We ran HISS on D03 Fe₃Ga (at p = 4 GPa) and found that its net magnetization is 2.22 μ_B/atom.
We ran DFT-HSE06 on Ta3CrMo2Co3Pt3 (P-1) (remark: doubtful: it relaxed to a cell whose proportions differ from the given one's by over 8%) and found that its net magnetization is 0.61 μ_B/atom.
We ran PBEsol+SOC on AlRuTi (I4mm, #107) (+6.75% [110]/[001] shear strain) and found that its net magnetization is 0.21 μ_B/atom.
When hcp Ni (P63/mmc) is calculated with BLYP, the net magnetization is 0.64 μ_B/atom. In the lab, Ni (Fm-3m) shows a saturation moment per atom of 0.6 μB (bulk).
When AsLaMnO₆ (P312, #149) is calculated with DFT-r2SCAN, the net magnetization is 0.33 μ_B/atom.
When AgCuF6 (P312) (+2.4% shear strain between [11-20] and [1-100]) is calculated with SCAN+rVV10, the net magnetization is 0.00 μ_B/atom.
We ran WC on L12 FePd₃ ((110) biaxial strain, ε_∥ = +4.5%, ε_⊥ = 0) and found that its net magnetization is 1.08 μ_B/atom. Measurements on unstrained FePd3 (Pm-3m) find a saturation moment per atom of 1.09 μB (experimental moment per formula unit).
When N₄NbRu₃ (Pm3̄m, #221) is calculated with DFT (LDA) (remark: doubtful), the net magnetization is 0.00 μ_B/atom.
We ran PBEsol+SOC on CoNi₂Pt₆Zn₃ (C2/m, #12) (remark: doubtful) and found that its net magnetization is 0.29 μ_B/atom.
When Heusler Co₂GeMn (at p = 2.5 GPa) is calculated with HISS, the net magnetization is 1.95 μ_B/atom. In experiments on Co2GeMn (L21 Heusler, Fm-3m) at ambient pressure, the saturation moment per atom is 1.246 μB (5 K, SQUID magnetometry).
When FeNi₁₀Pt (C2/m, #12) (uniaxial strain ε = -1.6% along [010]) is calculated with HISS, the net magnetization is 1.05 μ_B/atom.
We ran vdW-DF2 on TiZn (P4/mmm, #123) and found that its net magnetization is 0.00 μ_B/atom.
We ran HSE12s on TiAs (P-6m2) (-1% biaxial strain in the (0001) plane) and found that its net magnetization is 0.47 μ_B/atom.
We ran DFT-PBEsol on NbRhCo4 (F-43m) and found that its net magnetization is 0.94 μ_B/atom.
We ran HSE12s on Fe2Si (P-3m1) (+2.25% shear strain between [0001] and [11-20]) and found that its net magnetization is 1.88 μ_B/atom.
When HfMn₂S₆ (P3̄m1, #164) is calculated with rVV10, the net magnetization is 0.66 μ_B/atom.
When ErFe₂Si₂ (I4/mmm, #139) ((001) biaxial strain, ε = +1%) is calculated with MS-B86bl, the net magnetization is 0.80 μ_B/atom.
When TiNiIn (P63/mmc) (on the lattice of TiPtIn) is calculated with DFT-PBEsol, the net magnetization is 0.00 μ_B/atom.
When Au₂InNi (I4/mmm, #139) (at the lattice parameters of Au₂AgIn) is calculated with DFT (LDA), the net magnetization is 0.00 μ_B/atom.
When Cd₂Fe₃Si (R3̄m, #166) ((0001) biaxial strain, ε = +1.6%) is calculated with DFT-r2SCAN, the net magnetization is 1.26 μ_B/atom.
We ran r2SCAN+rVV10 on CoNi₂Pt (F222, #22) and found that its net magnetization is 0.98 μ_B/atom.
When Co₄Si (I4/m, #87) (uniaxial strain ε = -1% along [001]) is calculated with BEEF-vdW, the net magnetization is 0.96 μ_B/atom.
When FePt₄Rh (Amm2, #38) (at the lattice parameters of FeRhNi₄) is calculated with vdW-DF-C09, the net magnetization is 0.58 μ_B/atom.
We ran optB88-vdW on Co₂SnZn (Fm3̄m, #225) ((110) biaxial strain, ε = +2.4%) and found that its net magnetization is 0.11 μ_B/atom.